First-principles data

| Formula | Space group | System | Theory | Remark | Result | experiment |
|---|---|---|---|---|---|---|
| ScMoB₄ (scandium molybdenum boride) | No. 191 | - | r2SCAN meta-GGA | - | bulk elastic modulus 252 GPa | - |
| CdBe₂Se₃ (cadmium beryllium selenide) | No. 43 | - | HSE06 hybrid DFT | - | computed minimum vertical gap between the valence and conduction bands 3.36 eV; computed SOC-corrected band gap 3.25 eV; mass per unit volume 4.99 g/cm^3; signed distance to the hull of all other phases (positive above) 58 meV per atom | - |
| copper indium ditelluride | No. 122 | (110) surface plane | r2SCAN+rVV10 | - | ionization potential (IP) 4.83 eV | - |
| Tb-Ir-Pb compound Tb₂Ir₂Pb | No. 15 | (101) surface plane | r2SCAN meta-GGA | - | workfunction 3.67 eV | - |
| Ca3 Cd1 Co4 O32 P8 Sr4 | No. 1 | - | r2SCAN+U | - | G-modulus 40 GPa; modulus of elasticity in tension 103 GPa | - |
| BiScS₃ (bismuth scandium sulfide) | No. 161 | - | HSE06 with spin-orbit coupling | - | Eg,dir − Eg (HSE06+SOC) 0.03 eV; HSE06 band gap reduction due to spin-orbit coupling 0.81 eV | - |
| chalcopyrite MgSnAs2 | I-42d | (110) surface, atoms: as cut | band alignment in G0W0 (on r2SCAN's bands) | - | G0W0 ionization potential 5.59 eV; electron affinity χ at the G_0W_0 level 4.10 eV | - |
| Ag2 In2 Se3 Te1 | No. 5 | - | r2SCAN meta-GGA | - | computed energy band gap 0.42 eV | - |
| alpha-copper(II) metavanadate | No. 2 | - | r2SCAN+U+rVV10 | - | net magnetization 0.00 Bohr magnetons per atom | - |
| TaNbN (tantalum niobium nitride) | No. 129 | - | r2SCAN meta-GGA | - | mean surface energy of the equilibrium morphology 1.921 J/m2; surface area fraction of the dominant form on the equilibrium crystal shape 39 %; Wulff shape flatness 1.34; Wulff shape elongation 1; ECS sphericity 0.86; E_form (5 nm NP) -0.645 eV/atom | - |
| MgCd2ZnSe4 | I-4 | Au on Mg's site | r2SCAN+rVV10, against HSE06's band edges | - | acceptor CTL w.r.t. VBM 1.24 eV; depth ΔE of the deepest defect level from the closer of Ec and Ev 0.99 eV | - |
| PbCl2-type BaBrCl | Pnma | interstitial H | r2SCAN+rVV10, against HSE06's band edges | - | depth ΔE of the deepest defect level from the closer of Ec and Ev 2.51 eV; donor depth below Ec 2.51 eV; acceptor CTL w.r.t. VBM 3.47 eV; defect formation energy of interstitial hydrogen in the +1 charge state for EF at the top of the valence band -0.83 eV | - |
| scheelite strontium tungsten oxide | No. 88 | - | HSE06 hybrid DFT | - | computed energy band gap 6.06 eV | - |
| HoScRh₈B₈ (holmium scandium rhodium boride) | No. 115 | - | r2SCAN meta-GGA | - | E_f -0.62 eV/atom | - |
| Hg₈Zn₃FeSe₁₂ (mercury zinc iron selenide) | No. 1 | - | r2SCAN+rVV10 | - | computed energy band gap 0.00 eV | - |
| Gd2 Li2 Sb2 Se9 | No. 55 | (110) surface plane | r2SCAN meta-GGA | - | r2SCAN-calculated energy of nondissociative adsorption of H₂ -0.17 eV | - |
| cubic perovskite BaNbO₃ | - | (100) surface plane | r2SCAN meta-GGA | - | DFT-r2SCAN adsorption energy of atomic fluorine -2.727 eV | - |
| alpha-Bi2O3 | P21/c | - | r2SCAN, averaged at 300 K, over all directions | - | average effective mass of holes 1.35 m0 | - |
| ZrTiSe₄ (zirconium titanium selenide) | No. 10 | - | r2SCAN+D4 | - | net magnetization 0.00 Bohr magnetons per atom | - |
| In₂Ga₄O₉ (indium gallium oxide) | No. 165 | - | r2SCAN meta-GGA | - | mass per unit volume 6.77 g/cm^3; signed distance to the hull of all other phases (positive above) 49 meV per atom; atomization energy per atom 4.71 eV/atom | - |
| Ga2SnO4 | Ama2 | (010) surface | r2SCAN meta-GGA | - | E_surf 0.76 J/m2 | - |
| layered perovskite Ca₃Ti₂O₇ | - | - | HSE06 hybrid DFT | - | computed minimum vertical gap between the valence and conduction bands 4.10 eV | band gap 3.94 eV (single crystal, 300 K, optical absorption) |
| tin(II) oxide | No. 31 | - | r2SCAN+rVV10 | - | interlayer sliding barrier 5.57 meV/Å^2; barrier height for layer gliding (at the higher-barrier gap where there are two) 5.57 meV/Å^2 | - |
| Tb₂PdAl₄Ge₂ (terbium palladium aluminum germanide) | No. 139 | (116) surface plane | r2SCAN meta-GGA | - | E_surf 1.18 J/m2 | - |
| CaBiVO₅ (calcium bismuth vanadium oxide) | No. 61 | - | r2SCAN+U | - | E_f -2.49 eV/atom | - |
| CsCl-type LaCd | No. 221 | (110) surface plane | r2SCAN meta-GGA | - | workfunction 3.15 eV | - |
| FeCo6Ga3 | R3m | - | r2SCAN meta-GGA | - | bulk elastic modulus 197 GPa | - |
| CuSn₂Sb₃ (copper tin antimonide) | No. 9 | - | r2SCAN+rVV10 | - | Wulff shape elongation 1.04; Wulff shape flatness 1.018; surface area fraction of the dominant form on the equilibrium crystal shape 17 %; mean surface energy of the equilibrium morphology 0.64 J/m2; E_form (5 nm NP) 0.185 eV/atom; ECS sphericity 0.95 | - |
| Y-Zr compound YZr | No. 57 | (100) surface plane | r2SCAN meta-GGA | on (100), next to Y | dissociation barrier of adsorbed H₂O (r2SCAN) 0.09 eV; transition-state energy ETS for dissociative adsorption of H₂O (r²SCAN) -0.692 eV | - |
| CoMoC₂O₄N₂H₈ | No. 14 | scheme: MBD-FI, parts: layers | HSE06 without dispersion (on r2SCAN+rVV10's structures) | - | HSE06 exfoliation energy without dispersion correction -0.7 meV/Å^2 | - |
| Mn-Pd-Cu compound MnPd₂Cu₅ | No. 55 | - | r2SCAN meta-GGA | - | G-modulus 61 GPa; modulus of elasticity in tension 161 GPa | - |
| Rb₂BaNb₂O₇ (rubidium barium niobium oxide) | No. 139 | - | r2SCAN+rVV10 | - | Wulff shape elongation 1; Wulff shape flatness 2.94; surface area fraction of the dominant form on the equilibrium crystal shape 62 %; mean surface energy of the equilibrium morphology 0.50 J/m2; E_form (5 nm NP) -2.844 eV/atom; ECS sphericity 0.73 | - |